First-principles data

HSE06 gives HfO2 (P42/nmc) a computed smallest direct band-gap energy Eg,dir of 6.45 eV. As measured, HfO2 (phase not stated) has a smallest direct gap of 5.9 eV. HSE06 gives CrGeTe3 (chromium germanium tritelluride) (R-3, No. 148) a computed smallest direct band-gap energy Eg,dir of 1.34 eV. HSE06 predicts that copper magnesium oxide (Cu2MgO4) (Fd-3m, No. 227) has a computed smallest direct band-gap energy Eg,dir of 2.47 eV. HSE06 predicts that Zn5Fe5GaGeS16 (P1) has a computed smallest direct band-gap energy Eg,dir of 1.17 eV. r2SCAN+rVV10 predicts that bismuth platinum sulfide (BiPtS3) (C2/m, No. 12) has a computed smallest direct band-gap energy Eg,dir of 1.01 eV. HSE06 predicts that Mn2SiO4 (Pnma) has a computed smallest direct band-gap energy Eg,dir of 3.80 eV. r2SCAN gives K14Se3P4O16 (P1, No. 1) a computed smallest direct band-gap energy Eg,dir of 1.80 eV. r2SCAN predicts that calcium scandium sulfide (CaSc2S4) (Cmcm, No. 63) has a computed smallest direct band-gap energy Eg,dir of 1.61 eV. r2SCANh predicts that gallium rhodium tungsten oxide (GaRhWO6) (P4_2nm, No. 102) has a computed smallest direct band-gap energy Eg,dir of 1.77 eV and a crystallographic density Dx of 7.96 g/cm3. r2SCAN+rVV10 predicts that MnGeS3 (C222, No. 21) has a computed smallest direct band-gap energy Eg,dir of 1.62 eV. r2SCANh gives Sr2SiS4 (P2_1, No. 4) a computed smallest direct band-gap energy Eg,dir of 4.33 eV and a crystallographic density Dx of 3.19 g/cm3. Experimentally, Sr2SiS4 (monoclinic P21/m) has a band gap of 4.35 eV (powder, diffuse reflectance). Experimentally, Sr2SiS4 (monoclinic, P21/m) has a density of 3.23 g/cm³ (X-ray density). r2SCAN+U gives NiCr2O4 (nickel(II) chromite) (Imma, No. 74) a computed smallest direct band-gap energy Eg,dir of 2.35 eV. Experiment gives NiCr2O4 (spinel, Fd-3m) an optical gap of 1.8 eV (ceramic, 298 K, direct-transition plot, UV-Vis absorption). HSEsol gives potassium sodium antimonide (K2Na7Sb3) (P6_3/mmc, No. 194) a computed smallest direct band-gap energy Eg,dir of 0.98 eV, a computed Eg (with SOC) of 0.79 eV, a crystallographic density Dx of 2.68 g/cm3 and an E_compound − E_competing phases of 7 meV atom⁻¹. HSE06 gives cobalt aluminum oxide (CoAl3O6) (R32, No. 155) a computed smallest direct band-gap energy Eg,dir of 4.50 eV, a crystallographic density Dx of 4.64 g/cm3 and an E_compound − E_competing phases of 30 meV atom⁻¹. HSE06 gives defect chalcopyrite CdGa2Se4 (I-4) a computed smallest direct band-gap energy Eg,dir of 2.44 eV and a computed Eg (with SOC) of 2.29 eV. Measurements on it find a smallest direct gap of 2.43 eV (direct, optical absorption) and a band gap of 2.43 eV (defect chalcopyrite, 298 K). HSE06 gives AuCo4Cu5Ca2Ge4O24 (P222, No. 16) a computed smallest direct band-gap energy Eg,dir of 1.80 eV and a crystallographic density Dx of 6.75 g/cm3.